First-principles data

SnCo2Ti in #123 was studied in PBEsol, where its volume equals 13.7 Å³ per atom. Experiment gives SnCo2Ti (Fm-3m) a volume of 14.02 Å³/atom (diffraction).
Within PBEsol, the AgLiSO4 (100) surface in #82 (thickness t = 5.1 Å) is found to have an ionization potential of 6.61 eV.
Within PBEsol, a bismuth atom occupying an antimony lattice site (Bi_Sb) in IrHf6Sb2 in #157 (on 1 of 6 sublattice sites) is found to have a substitution energy of 1.02 eV.
Within EAM (force field), the (001) surface of TiCoAl in Cmcm (4.0 Å film) is found to have a surface energy of 1.43 J/m².
the Ag2H2F5 (100) surface in #71 (thickness t = 7.1 Å) was studied in LDA, where its electron affinity equals 7.04 eV.
Within PET-MAD-S 1.6 (machine-learned potential), a cesium atom occupying a francium lattice site (Cs_Fr) (next to 3 Cl and 3 H) in Fr3HCl2 in #164 (on 1 of 12 sublattice sites) is found to have a substitution energy of -0.42 eV.
Within HSE12s, the Pt3Co2 (110) surface in #139 (thickness t = 3.8 Å) is found to have a calculated band gap of 0.00 eV.
Within HSE06, the (11-20) surface plane of rubidium hexafluorobromate (RbBrF6) in #166 (thickness t = 7.8 Å) is found to have a surface energy of 0.04 J/m².
Ca2Zn2Bi3 in P-1 was studied in r2SCAN, where its density of states within about 0.4 eV of the Fermi level equals 0.115 states/eV per atom.
A neutral missing zirconium atom (v_Zr) in NbZrGe2Sb2 in #99 (24-atom simulation cell, with respect to the elemental phases) was studied in optB88-vdW (remark: doubtful: it includes the strain energy of another functional's geometry), where its defect formation energy equals 3.22 eV.
the Ta2HfGe2 (100) surface in #127 (thickness t = 13.9 Å) was studied in optB88-vdW, where its work function equals 4.63 eV.
A magnesium atom occupying a titanium lattice site (Mg_Ti) (site 1 of 2) in titanium trialuminide (TiAl3) in #139 (12.5% Mg substitution) was studied in mBEEF, where its density of states within about 0.4 eV of the Fermi level equals 0.371 states/eV per atom.
Te substituting for As in Cd2Ge2P3As in C2 (1 in 4) was studied in HSE06, where its calculated widest gap near the Fermi level equals 1.152 eV and its calculated gap between filled and empty levels equals 0.000 eV.
Within HSE06, an arsenic atom occupying an oxygen lattice site (As_O) in iron(II,III) oxide (Fe3O4) in #141 (on 1 of 16 sublattice sites) is found to have a largest spin moment on one atom of 4.088 μB.
Within r2SCAN, the (110) surface of Zn3S2Se in Cmc21 (11.3 Å film) is found to have an electron affinity of 3.41 eV.
Within SCAN+rVV10, a two-dimensional crystal of AsP3 in #6 (1 ML) (remark: doubtful) is found to have an ionization potential of 6.02 eV.
Zn5S3Se2 in #160 was studied in HSE06, where its calculated widest gap near the Fermi level equals 2.619 eV and its calculated gap between filled and empty levels equals 2.619 eV.
A manganese atom occupying a vanadium lattice site (Mn_V) in V4NbZr in #216 (on 1 of 16 sublattice sites) was studied in vdW-DF-C09 (remark: doubtful: it includes the strain energy of another functional's geometry), where its substitution energy equals -0.95 eV.
Within mTASK, ZnMg5Cd2Te8 in #38 is found to have a mean electron mass of 0.24 electron masses.
Within r2SCAN, a neutral tantalum-on-cobalt antisite (Ta_Co) in a sheet of Ta4Co2PdSe12 (38-atom simulation cell, with respect to the elemental phases) (remark: doubtful: it includes the strain energy of another functional's geometry) is found to have a defect formation energy of 0.06 eV.
Within SevenNet-0 (machine-learned potential), PbGeSi2C2Sn2 in #5 is found to have a volume of 19.9 Å³ per atom.
A neutral germanium self-interstitial (Ge_i) in strontium orthogermanate (Sr2GeO4) in #139 (35-atom simulation cell, with respect to the elemental phases) was studied in PBEsol, where its defect formation energy equals 5.71 eV.
A two-dimensional crystal of MoWSSe3 in #26 (1 ML) was studied in rVV10 (remark: doubtful), where its electron affinity equals 4.13 eV.
Within PBEsol, an oxygen atom occupying a nitrogen lattice site (O_N) in WCa3N3 in #176 (on 1 of 12 sublattice sites) is found to have a substitution energy of -2.21 eV.
Within HISS, the (100) surface of LuAgTe2 in P-421m (10.3 Å film) is found to have an electron affinity of 4.42 eV.
TaNb3O8F4 in Pmm2 was studied in SevenNet-0 (machine-learned potential), where its highest zone-centre vibration of the computed cell equals 978.9 cm⁻¹ and its energy of mixing from TaO2F and NbO2F in the Imma structure equals -1.527 meV/atom.
Within r2SCAN+rVV10, the CoMnO4 (110) surface in #74 (thickness t = 6.0 Å) (remark: doubtful: it includes the strain energy of another functional's geometry) is found to have a surface energy of 1.37 J/m².
Within PBEsol, hafnium nitride (HfN) in #194 is found to have an energy of formation of -1.95 eV per atom. In the lab, HfN (B1, Fm-3m) shows a formation enthalpy of -88.2 kcal/mol (298 K).
Within MGGAC, a molybdenum atom occupying a tin lattice site (Mo_Sn) in tin disulfide (SnS2) in #227 (on 1 of 16 sublattice sites) is found to have a calculated widest gap near the Fermi level of 0.715 eV and a calculated gap between filled and empty levels of 0.715 eV. Experimentally, undoped SnS2 (2H, P-3m1) has a band gap of 2.2 eV (indirect).
A neutral nickel-on-magnesium antisite (Ni_Mg) in GaNiRuMg in #216 (supercell size: 32 atoms) was studied in r2SCAN, where its density of states within about 0.4 eV of the Fermi level equals 0.456 states/eV per atom.
ZrTa3W8 in P3m1 was studied in r2SCAN+SOC (remark: doubtful: it includes the strain energy of another functional's geometry), where its energy of formation equals 0.03 eV per atom.
A sheet of InAlSe3 in R3m (2 layers) was studied in TASK (remark: doubtful), where its ionization potential equals 6.71 eV.